Sn3SiO8 (space group Cmmm) / PBEsol / calculated maximum bandgap in the neighbourhood of the Fermi energy: 1.254 eV / calculated occupied-unoccupied gap: 1.254 eV
Mg₃CdTe₄ (space group P4̄3m) / mBJ / calculated maximum bandgap in the neighbourhood of the Fermi energy: 2.706 eV / calculated occupied-unoccupied gap: 2.706 eV [experiment: Mg3CdTe4 (alloy, F-43m): band gap = 2.8 eV (film)]
InGa₃N₄ (space group P3m1) / PBE / calculated maximum bandgap in the neighbourhood of the Fermi energy: 0.794 eV / calculated occupied-unoccupied gap: 0.794 eV [experiment: InGa3N4 (alloy, P63mc): band gap = 2.55 eV (film, 105 nm, 295 K, optical transmission)]
PbWO₄ (space group C2/c), point defect W_{Pb} (q = 0), 24-atom simulation cell / HSE06 / calculated maximum bandgap in the neighbourhood of the Fermi energy: 2.285 eV / calculated occupied-unoccupied gap: 0.830 eV / M_tot per cell: 2 μ_B / highest spin magnetic moment among all atomic sites: 1.730 μ_B [experiment: undoped PbWO4 (I41/a): band gap = 4.7 eV (thermoluminescence and photocurrent)]
rhombohedral Al₄C₃, at a (0001) biaxial strain of -1.5% / PBEsol / calculated maximum bandgap in the neighbourhood of the Fermi energy: 1.198 eV / calculated occupied-unoccupied gap: 1.198 eV [experiment: unstrained Al4C3 (R-3m): band gap = 3.0 eV (approximate value)]
Mg₂CdZnO₄ (space group P4mm), point defect Al_{Zn}, 1-in-4 replacement / vdW-DF2 / calculated maximum bandgap in the neighbourhood of the Fermi energy: 0.313 eV / calculated occupied-unoccupied gap: 0.000 eV
InB₂P₃ (space group R3) / PBE+D2 / calculated maximum bandgap in the neighbourhood of the Fermi energy: 0.486 eV / calculated occupied-unoccupied gap: 0.486 eV
trirutile MgTa₂O₆ / PBE / calculated maximum bandgap in the neighbourhood of the Fermi energy: 2.993 eV / calculated occupied-unoccupied gap: 2.993 eV [experiment: band gap = 4.28 eV (absorption edge in optical transmission)]
Ca₂Be₄As₃P (space group P1), point defect P_{As} (q = 0) (site 3 of 3), 50-atom simulation cell / PBE+D3 / calculated maximum bandgap in the neighbourhood of the Fermi energy: 0.633 eV / calculated occupied-unoccupied gap: 0.633 eV
Sn2Si3GeN8 (space group Pm) / HSE06@PBE / calculated maximum bandgap in the neighbourhood of the Fermi energy: 3.408 eV / calculated occupied-unoccupied gap: 3.408 eV
In₃GaTeSe₃ (space group P3m1) / HSE06 / calculated maximum bandgap in the neighbourhood of the Fermi energy: 0.819 eV / calculated occupied-unoccupied gap: 0.819 eV
Ge₃Si (space group Cm) / r2SCAN / calculated maximum bandgap in the neighbourhood of the Fermi energy: 0.604 eV / calculated occupied-unoccupied gap: 0.604 eV
HfGeTi₂O₈ (space group P3) / HSE06 / calculated maximum bandgap in the neighbourhood of the Fermi energy: 5.177 eV / calculated occupied-unoccupied gap: 5.177 eV
Rb2Ca2AsSb (space group P4mm), Ba substituting for Rb (next to 4 As, 4 Ca, 4 Rb and 2 Sb), under +1.5% of biaxial strain in the (001) plane, 12.5% Ba / PBE / calculated maximum bandgap in the neighbourhood of the Fermi energy: 1.247 eV / calculated occupied-unoccupied gap: 0.000 eV
orthorhombic GeS / mBJ / calculated maximum bandgap in the neighbourhood of the Fermi energy: 1.570 eV / calculated occupied-unoccupied gap: 1.570 eV [experiment: band gap = 1.65 eV (orthorhombic, direct)]
GeSb₂Se₄ (space group R3m), point defect S_{Se} (next to 3 Sb), 1-in-16 replacement / vdW-DF-cx / calculated maximum bandgap in the neighbourhood of the Fermi energy: 0.293 eV / calculated occupied-unoccupied gap: 0.293 eV
Sc₃AlN₄ (space group Cmmm) / r2SCAN / calculated maximum bandgap in the neighbourhood of the Fermi energy: 0.664 eV / calculated occupied-unoccupied gap: 0.664 eV
W₃MoS₄Se₄ (space group P3m1), point defect Bi_{S} (site 3 of 4), 1-in-12 replacement / PBE+D3(BJ) / calculated maximum bandgap in the neighbourhood of the Fermi energy: 0.386 eV / calculated occupied-unoccupied gap: 0.000 eV
B-Ta₂O₅ (space group C2/c), point defect v_{O} (q = 0) (site 2 of 3), 28-atom simulation cell / mBJ / calculated maximum bandgap in the neighbourhood of the Fermi energy: 2.972 eV / calculated occupied-unoccupied gap: 1.379 eV [experiment: undoped Ta2O5 (phase not stated): band gap = 3.9 eV]
NaAgTa₂S₆ (space group C2/m) / LAK / calculated maximum bandgap in the neighbourhood of the Fermi energy: 0.633 eV / calculated occupied-unoccupied gap: 0.633 eV
Hf₃S₄Se₂, point defect Br_{S} (site 3 of 4) in a sheet, 1-in-12 replacement / HSE03 / calculated maximum bandgap in the neighbourhood of the Fermi energy: 1.329 eV / calculated occupied-unoccupied gap: 0.000 eV / highest spin magnetic moment among all atomic sites: 0.118 μ_B
WMo3Te8 (space group Pmm2) / HSE06@PBE / calculated maximum bandgap in the neighbourhood of the Fermi energy: 1.127 eV / calculated occupied-unoccupied gap: 1.127 eV
Sb2SeTe2 (space group P1), neutral O interstitial, 30-atom cell / PBE+D3 / calculated maximum bandgap in the neighbourhood of the Fermi energy: 0.285 eV / calculated occupied-unoccupied gap: 0.285 eV [experiment: undoped Sb2SeTe2 (alloy, R-3m): band gap = 0.38 eV (4.2 K, infrared transmission)]
Li₂GeO₃ (space group Cmc2₁), point defect Al_{Ge}, 1-in-6 replacement / HSE06@PBE / calculated maximum bandgap in the neighbourhood of the Fermi energy: 3.994 eV / calculated occupied-unoccupied gap: 1.704 eV / M_tot per cell: 1 μ_B / highest spin magnetic moment among all atomic sites: 0.242 μ_B [experiment: undoped Li2GeO3 (Cmc21): optical gap = 6.0 eV]
SnGe₃Si₂N₈ (space group Pm) / HSE06 / calculated maximum bandgap in the neighbourhood of the Fermi energy: 3.708 eV / calculated occupied-unoccupied gap: 3.708 eV
α-Mg₃Sb₂, point defect Fᵢ (q = 0), 30-atom simulation cell / PBEsol (remark: doubtful: the moment doesn't fit the electron count, so bands are partly filled on this k-mesh) / calculated maximum bandgap in the neighbourhood of the Fermi energy: 0.402 eV / calculated occupied-unoccupied gap: 0.000 eV [experiment: undoped Mg3Sb2 (α, P-3m1): band gap = 0.82 eV (298 K)]
Ge₂PBr, free-standing 2D crystal / HSE06@PBE / calculated maximum bandgap in the neighbourhood of the Fermi energy: 1.624 eV / calculated occupied-unoccupied gap: 1.624 eV
MgZn₇O₈ (space group Pm), point defect v_{O} (q = 0) (site 4 of 8), 32-atom simulation cell / HSE06 / calculated maximum bandgap in the neighbourhood of the Fermi energy: 2.018 eV / calculated occupied-unoccupied gap: 2.018 eV
Bi₂O₂Se (space group I4/mmm) / HSE06@PBE / calculated maximum bandgap in the neighbourhood of the Fermi energy: 1.059 eV / calculated occupied-unoccupied gap: 1.059 eV
WMo₃S₂Se₆ (space group P3m1) / HSE06@PBE / calculated maximum bandgap in the neighbourhood of the Fermi energy: 1.061 eV / calculated occupied-unoccupied gap: 1.061 eV
MnZnF₄ (space group Cmmm), point defect v_{F} (q = 0) (next to 2 Mn and 1 Zn), 24-atom simulation cell / revPBE / calculated maximum bandgap in the neighbourhood of the Fermi energy: 0.962 eV / calculated occupied-unoccupied gap: 0.662 eV
HfSnTe₄ (space group I4̄), point defect v_{Hf} (q = 0), 30-atom simulation cell, -1.2% equibiaxial strain parallel to (001) / HSE06 / calculated maximum bandgap in the neighbourhood of the Fermi energy: 0.756 eV / calculated occupied-unoccupied gap: 0.756 eV